Computed values

| formula | symmetry | case | lab value | functional | result |
|---|---|---|---|---|---|
| BCr2 | Fddd | - | BCr2 (I4/mcm): volume 9.67 Å³/atom (diffraction) | DFT (PBEsol) | V/N 9.1 A^3/atom |
| Hg2IInSe3 | C2/m | - | - | r²SCAN+rVV10 | hole effective mass in the heaviest direction 2.75 mₑ; energy separation between the highest and second-highest valence bands at the VBM k-point 0.46 eV; closest approach in energy of the next band to the lowest conduction band in the vicinity of the CBM 1.18 eV; minimum energy spacing between the highest and second-highest valence bands near the band edge 0.01 eV; abs(E_c↑ − E_c↓) 0.00 eV; magnitude of the exchange splitting of the valence band edge 0.00 eV |
| InPb2Tl | P4/mmm | - | - | isotropic Eliashberg theory in PBEsol | superconducting transition temperature from isotropic Eliashberg theory 3.9 K |
| LiAuGa2 | Fm-3m | - | - | DFT (r2SCAN) | D_calc 9.06 g cm⁻³; decomposition energy (negative if stable) 99 meV per atom; cohesive energy 2.96 eV atom⁻¹; D(E_F) 0.23 per eV per atom |
| SrAgH3 | Pm-3m | - | - | DFT (r2SCAN) | D_calc 5.27 g cm⁻³; cohesive energy 2.62 eV atom⁻¹; D(E_F) 0.036 per eV per atom |
| Br3Cu2Ga3Se4 | Pm | - | - | hybrid DFT (HSE06) | computed smallest direct gap 1.84 eV |
| O3W | R3c | - | O3W (P21/c): formation enthalpy -201.45 kcal/mol (298 K, yellow form) | DFT (r2SCAN) | E_form -2.30 eV atom⁻¹ |
| F6HN | I-4m2 | - | - | hybrid DFT (HSE06) | computed energy gap 5.34 eV |
| AsHgS3W2 | P-6m2 | - | - | DFT (r2SCAN) | D_calc 6.18 g cm⁻³; decomposition energy (negative if stable) 66 meV per atom; cohesive energy 4.55 eV atom⁻¹ |
| CdGeS4Sn | I-4 | - | - | r²SCAN+rVV10 | D_calc 4.44 g cm⁻³; decomposition energy (negative if stable) 74 meV per atom; cohesive energy 3.50 eV atom⁻¹ |
| K2S5 | P212121 | - | volume 26.66 Å³/atom (diffraction) | r²SCAN+rVV10 | V/N 25.4 A^3/atom |
| F2HK | Pnnm | - | - | hybrid DFT (HSE06) | computed smallest direct gap 8.98 eV |
| Os2P2Yb | I4/mmm | - | - | DFT (r2SCAN) | room-temperature resistivity 12.3 μΩ·cm |
| GaSe | P-3m1 | - | GaSe (layered): band gap 2.05 eV | evGW0 | computed energy gap 2.19 eV |
| Ca3MgSi2 | P21/m | - | - | r²SCAN+rVV10 | electron effective mass for density of states calculations 0.39 mₑ; lightest principal electron mass 0.10 mₑ; heaviest principal electron mass 1.04 mₑ; splitting between the lowest and next conduction bands at the conduction band minimum 1.09 eV; hole density-of-states effective mass 0.60 mₑ; minimum eigenvalue of the hole effective-mass tensor 0.21 mₑ |
| ErNiSi2 | Cmcm | - | - | r²SCAN+rVV10 | D_calc 7.50 g cm⁻³; decomposition energy (negative if stable) -28 meV per atom; D(E_F) 0.33 per eV per atom |
| C2TaY | R-3m | - | - | DFT (r2SCAN) | D_calc 9.28 g cm⁻³; decomposition energy (negative if stable) -13 meV per atom; cohesive energy 7.46 eV atom⁻¹; D(E_F) 0.14 per eV per atom |
| LuNi2Ge2 | I4/mmm | - | - | DFT (r2SCAN) | min. optical phonon freq. 77 cm^-1; maximum zone-center phonon frequency without the nonanalytic correction 269 cm^-1; vibrational frequency of Lu with all other atoms fixed 86 cm^-1 |
| As2CaCu2Li2 | R-3m | - | - | DFT (r2SCAN) | ħω_p (r²SCAN) 1.79 eV; ρ(300 K) for 8 nm × 8 nm wire from r2SCAN 116.3 μΩ·cm; phonon contribution to the resistivity at 77 K (Ziman formula, r2SCAN meta-GGA) 9.87 μΩ·cm; r2SCAN relative temperature coefficient of the electron-phonon resistivity, d(ln ρ)/dT, at 300 K 0.373 % per K; electron momentum relaxation time at 300 K (Drude model) 23.5 fs; r2SCAN electrical resistivity anisotropy ratio (max/min) 1.92 |
| AgBi2Na4Pb | Pm | - | - | r²SCAN+rVV10 | E_form -0.30 eV atom⁻¹ |
| Ruddlesden–Popper F4K2Ni | - | - | - | r²SCAN+U | E_form -2.77 eV atom⁻¹ |
| OsY3 | Pnma | - | - | a learned potential, quasi-harmonic to first order, on a structure that the potential relaxed and DFT didn't | average linear thermal expansion coefficient at 300 K (machine-learning potential) 8.5 ppm/K; average coefficient of linear thermal expansion between 300 and 1000 K from a machine-learned interatomic potential 8.7 ppm/K; MLIP-predicted mode-averaged Gruneisen parameter at T = 300 K 1.17; α_V K_T (300 K, ML potential) 1.78 MPa/K; MLIP-predicted coefficient of thermal expansion α_a at 300 K 10.9 ppm/K; linear thermal expansivity parallel to b at T = 300 K (machine-learned force field) 16.5 ppm/K |
| Ca4NaS12Ta3 | P2_1/c | gap: HSE06, wavelength: 589, thickness: 500 | - | r²SCAN with independent particles and HSE06's gap | α at λ = 589 nm 0.00 per μm |
| LuAsO4 | I41/amd | - | - | r²SCAN+rVV10 | magnetization M 0.00 μB per atom |